r²SCAN predicts that ZrV5 (Cmmm, no. 65) has a computed Eg of 0.00 eV. HSE predicts that CuAuInAlTe4 (I-4) (-1.6% biaxial strain in the (110) plane) has a computed Eg of 0.74 eV. r²SCAN0 gives Ba2CaSe3 (P-3m1) a computed Eg of 3.67 eV. r²SCAN+D3(BJ) gives MgAl2SnO6 (P-3m1, no. 164) (at a pressure of 4.5 GPa) a computed Eg of 0.57 eV. HSE gives ordered Ga0.4Al0.6As0.2Sb0.8 (Cm, no. 8) (ε = +2% along [010], all other strain components zero) a computed Eg of 1.04 eV. HSE gives ordered LiVSe1.5S0.5 (P3m1, no. 156) (cell parameters taken from Li2Nb2Se3S) a computed Eg of 0.23 eV. HSE gives Li4SiGeS6 (Cm) (-1.5% biaxial strain in the (001) plane) a computed Eg of 2.40 eV. revPBE0 gives Li2SiSe3 (Cmc21) a computed Eg of 4.09 eV. r²SCAN predicts that CrW2CN2 (I4/mmm, no. 139) has a computed Eg of 0.00 eV. r²SCAN gives Co3Cu7 (Cm, no. 8) a computed Eg of 0.00 eV. r²SCAN gives Os3Al (Fm-3m, no. 225) a computed Eg of 0.00 eV. GGA-PBEsol gives Mo2W7 (P-3m1, no. 164) a computed Eg of 0.00 eV. optB88-vdW predicts that TaMo2 (Fd-3m, no. 227) (cell parameters taken from TaCr2) has a computed Eg of 0.00 eV. GGA-PBEsol predicts that YCu2BiO2Se2 (Cmm2) (at 5 GPa) has a computed Eg of 1.27 eV. DD-PBE0 predicts that Na3AlF6 (I4/mmm) has a computed Eg of 11.87 eV. GLLB-SC predicts that K4InBrCl4 (Cm) (+2.4% biaxial strain in the (001) plane) has a computed Eg of 5.33 eV. HSE06@PBE gives KCdGeO3F (P-6m2, no. 187) (cell parameters taken from KSrGeO3F) a computed Eg of 2.15 eV. r²SCAN gives PbCoS2 (P4/nmm) a computed Eg of 0.00 eV. DFT-LDA predicts that Ga6N2P3As (P3m1, no. 156) (shear strain of +1.5% between the [1-100] and [0001] directions) has a computed Eg of 0.00 eV. GGA-PBEsol gives ordered CsCuCdSe1.5S0.5 (Cm, no. 8) (under uniaxial strain of +1.5% in the [100] direction) a computed Eg of 1.78 eV. DFT-LDA predicts that ordered CrGaSe0.5S2.5 (Cm, no. 8) (FM ordering) has a computed Eg of 0.77 eV. When unstrained PtAl (P213) is measured, the band gap is 0 eV (a metal, no gap). WC gives FeSi-type PtAl (ε = -2.4% along [001], all other strain components zero) a computed Eg of 0.00 eV. r²SCAN gives MgCdCoAs2O8 (P1, no. 1) ((001) in-plane biaxial strain of +0.8%) a computed Eg of 1.43 eV. r²SCAN predicts that GaSbO4 (C2/m) (+1.5% shear strain between [010] and [001]) has a computed Eg of 2.10 eV. HSE predicts that Ba2UCoS6 (Fm-3m) (remark: doubtful) has a computed Eg of 1.30 eV. DFT-LDA gives K2CdSiTe4 (I-42m, no. 121) (ordered, space group I-42m, 100% unlike pairs) a computed Eg of 1.04 eV. HSE03 gives Co2Pt2Ni3 (C2/m) (remark: doubtful: it relaxed to a cell whose proportions differ from the given one's by over 8%) a computed Eg of 0.00 eV. HSE gives TiSiO4 (Cmmm, no. 65) a computed Eg of 2.67 eV. TM predicts that ordered Zr2In0.5Ga0.5 (C2/m, no. 12) has a computed Eg of 0.00 eV. HSE predicts that NbPd2 (Immm, no. 71) ((001) in-plane biaxial strain of -1.2%) has a computed Eg of 0.00 eV. Experimentally, unstrained In2Ge2O7 (C2/m) has a band gap of 4.43 eV. TM predicts that thortveitite-type In2Ge2O7 (C2/m) (-3.6% biaxial strain in the (100) plane) (remark: doubtful: the cell may not be fully relaxed) has a computed Eg of 2.05 eV. HSE gives Ti4MnAu3 (P4/mmm, no. 123) a computed Eg of 0.00 eV.